Computed values

Within DFT (r2SCAN), CuNiCoGe₂ in Pmma is found to have a cobalt 3d occupation number per atom of 8.0, a centre of gravity of the occupied Co 3d states with respect to the Fermi energy of -2.11 eV, a nickel 3d occupation number per atom of 8.9, a centre of gravity of the occupied Ni 3d states with respect to the Fermi energy of -2.40 eV, a copper 3d occupation number per atom of 9.7 and a centre of gravity of the occupied Cu 3d states with respect to the Fermi energy of -3.54 eV.
Fe₂YAsN in Cmcm was studied in DFT (r2SCAN) (remark: metallic, and in good metals electrons carry most of the heat), where its ratio of bulk modulus to shear modulus equals 1.84, its longitudinal sound velocity vL equals 5.83 km s⁻¹, its transverse wave speed cT equals 3.27 km s⁻¹, its average speed of sound equals 3.64 km s⁻¹, its Debye temperature TD equals 449 K and its glass limit of κ_lat equals 1.2 W m-1 K-1.
Within r2SCAN+rVV10, Cd₂BaAsP in P3m1 is found to have an average electron effective mass of 0.17 m_e.
TlBiO2 in C2/c was studied in r2SCAN+rVV10, where its band gap pressure coefficient equals -231 meV/GPa, its calculated band gap volume deformation potential equals 4.81 eV, its calculated V(∂Eg^dir/∂V) equals 5.08 eV and its K equals 20.8 GPa.
Tl3GeF7 in Cm was studied in r2SCAN+rVV10, where its average atomic basin volume of thallium from Bader analysis equals 29.5 Å^3, its average atomic basin volume of germanium from Bader analysis equals 5.5 Å^3 and its average atomic basin volume of fluorine from Bader analysis equals 14.7 Å^3.
Within DFT (r2SCAN), In₅RhNd in P4/mmm is found to have a DOS at EF of 0.26 per eV per atom.
AgTl₂LiS₄ in I-4 was studied in r2SCAN+rVV10, where its calculated VBM–CBM gap equals 0.65 eV.
Within DFT (r2SCAN), Ga₁₂FeSc₄ in Im-3m is found to have a C11 of 167 GPa, a C12 of 54.3 GPa and a C44 of 47.4 GPa.
The 193Ir Mössbauer effect in AgIr₃La₆ in P2₁/m was studied in DFT (r2SCAN), where its average isomer shift relative to Ir metal equals 3.51 mm/s.
Pd₄NaAs₃ in Imm2 was studied in DFT (r2SCAN), where its Bader partial charge averaged over Na sites equals 0.83 e, its Bader partial charge averaged over Pd sites equals -0.17 e and its Bader partial charge averaged over As sites equals -0.05 e.
Na3IrO4 in Cmmm was studied in DFT (r2SCAN), where its rigidity modulus equals 52.7 GPa, its Young's modulus E equals 132 GPa, its Poisson's ratio σ equals 0.25, its volumetric mass density equals 5.84 g cm⁻³, its K equals 84.5 GPa and its A^U equals 0.62.
Within DFT (r2SCAN), Sc3Zr2Si3 in P63/mcm is found to have a ΔEf of -0.79 eV/atom.
ZnBiBa₂O₅ in Cmc2₁ was studied in DFT (r2SCAN), where its average atomic basin volume of barium from Bader analysis equals 23.3 Å^3, its average atomic basin volume of bismuth from Bader analysis equals 15.9 Å^3, its average atomic basin volume of zinc from Bader analysis equals 11.1 Å^3 and its average atomic basin volume of oxygen from Bader analysis equals 15.2 Å^3.
KLi2SbCl6 in R-3 was studied in r2SCAN+rVV10, where its Li–Cl nearest-neighbor distance equals 2.52 Å, its Sb–Cl nearest-neighbor distance equals 2.66 Å and its K–Cl nearest-neighbor distance equals 3.11 Å.
Fe₅Ti₂SiB₂ in P4/mbm was studied in DFT (r2SCAN), where its electric field gradient (EFG) Vzz at titanium nuclei equals 2.85 ×10²¹ V/m², its EFG asymmetry parameter η at the Ti site equals 0.35, its magnitude of CQ(Ti) equals 17.1 MHz, its highest-frequency Ti NQR line equals 3.61 MHz, its electric field gradient (EFG) Vzz at silicon nuclei equals 2.07 ×10²¹ V/m² and its EFG asymmetry parameter η at the Si site equals 0.00.
BiRuS in P21/c was studied in hybrid DFT (HSE06), where its calculated minimum direct energy gap equals 1.04 eV, its calculated SOC-corrected band gap equals 0.84 eV and its calculated lowest direct energy gap with spin–orbit effects equals 0.84 eV.
Within DFT (r2SCAN), Pu₄NpO₁₀ in I4/m is found to have an average electron effective mass of 7.30 m_e.
Within DFT (r2SCAN), TaNaN₂ in R-3m is found to have an average atomic basin volume of sodium from Bader analysis of 7.9 Å^3, an average atomic basin volume of tantalum from Bader analysis of 9.8 Å^3 and an average atomic basin volume of nitrogen from Bader analysis of 14.9 Å^3.
RbHSO₄ in P2₁/c was studied in DFT (r2SCAN), where its C44 equals 14.6 GPa, its C55 equals 7.0 GPa, its C66 equals 9.8 GPa, its C15 equals -5.3 GPa, its C25 equals 1.8 GPa and its C35 equals -6.4 GPa.
FeMgSc₂ in P4/mmm was studied in DFT (r2SCAN), where its local magnetic moment on Sc equals -0.32 μ_B and its local magnetic moment on Fe equals 2.20 μ_B.
Within DFT (r2SCAN), Al₃AgBa₂Ge₄ in P-4m2 is found to have a barium 5d density of states at the Fermi energy per eV per barium atom of 0.13, a silver 4d density of states at the Fermi energy per eV per silver atom of 0.038, an aluminum 3p density of states at the Fermi energy per eV per aluminum atom of 0.12, a germanium 4s density of states at the Fermi energy per eV per germanium atom of 0.030 and a germanium 4p density of states at the Fermi energy per eV per germanium atom of 0.23.
CuIrMg₂ in P4/mmm was studied in DFT (r2SCAN), where its density of states at the Fermi energy including spin-orbit interaction equals 0.29 per eV per atom and its atomization energy per atom with SOC equals 3.65 eV/atom.
Within r2SCAN+U shifted to the HSE06 gap, Tutton's salt Rb₂Ni(SO₄)₂·6H₂O is found to have a long-wavelength refractive index of 1.51, a clamped-ion dielectric permittivity ε(∞) of 2.28, a refractive index n (λ = 589 nm) of 1.52, a birefringence in the long-wavelength limit of 0.011, a birefringence at 589 nm of 0.011 and an Abbe number of 84. In the lab, it shows a refractive index of 1.4996 (single crystal, at 431 nm, least principal value) and a size of the birefringence of 0.0157 (monoclinic Tutton's salt, single crystal, at 589 nm).
Within GW (G0W0@r2SCAN), Ta₂SrLi₂O₇ in I4/mmm is found to have a calculated VBM–CBM gap of 4.25 eV. Experimentally, it has a band gap of 3.9 eV (powder, diffuse reflectance).
GaPd₂Mg₃Y₃ in P-62m was studied in DFT (r2SCAN), where its yttrium 4d occupation number per atom equals 2.1, its centre of gravity of the occupied Y 4d states with respect to the Fermi energy equals -1.87 eV, its palladium 4d occupation number per atom equals 9.4, its centre of gravity of the occupied Pd 4d states with respect to the Fermi energy equals -3.30 eV, its gallium 4s occupation number per atom equals 1.5 and its centre of gravity of the occupied Ga 4s states with respect to the Fermi energy equals -6.57 eV.
Within DFT (r2SCAN), Ti in Fmmm is found to have a ΔEf of 0.07 eV/atom.
Within r2SCAN+rVV10, Sr3Te2S in P-3m1 is found to have a convex hull distance ΔE_hull of 37 meV per atom, a cohesive energy of 4.47 eV/atom, a volumetric mass density of 4.54 g cm⁻³ and a heat of formation with spin-orbit effects included of -2.147 eV/atom.
Within DFT (r2SCAN), La₃Ba₄F₁₇ in P1 is found to have an atomic volume of 16.4 Å³ per atom.
NaLi2BO3 in P21/c was studied in DFT (r2SCAN), where its B–O nearest-neighbor distance equals 1.37 Å, its Li–O nearest-neighbor distance equals 1.87 Å and its Na–O nearest-neighbor distance equals 2.27 Å.
SnGaAg₅ in C2/c was studied in DFT (r2SCAN), where its ωp equals 5.72 eV, its vF,rms equals 9.06 ×10⁵ m/s, its product of resistivity and mean free path equals 14.7 ×10⁻¹⁶ Ω m², its smallest intraband plasma frequency equals 4.91 eV, its maximum Drude plasma frequency equals 6.41 eV and its resistivity–mean free path product along the best axis equals 12.5 ×10⁻¹⁶ Ω m².
Within DFT (r2SCAN), SrPtCuSb2 in P4/nmm is found to have a position of the reflectivity dip of 570 nm and a reflectivity at the bottom of the spectral dip of 30 %.
Ba2Rh5Ge4 in Fmmm was studied in DFT (r2SCAN), where its barium 5p occupation number per atom equals 6.0, its centre of gravity of the occupied Ba 5p states with respect to the Fermi energy equals -13.55 eV, its rhodium 4d occupation number per atom equals 8.5, its centre of gravity of the occupied Rh 4d states with respect to the Fermi energy equals -2.72 eV, its germanium 4s occupation number per atom equals 1.5 and its centre of gravity of the occupied Ge 4s states with respect to the Fermi energy equals -9.32 eV.